When ordered Ge0.5Si0.5O2(001) (space group #113) (thickness t = 16.7 Å) is calculated with HSE06@PBE, the calculated energy gap is 2.77 eV.

When CrTaO4 (space group Cmmm) is calculated with AM05, the calculated energy gap is 0.00 eV. When CrTaO4 (alloy, P42/mnm) is measured, the band gap is 2.82 eV (UV-vis diffuse reflectance).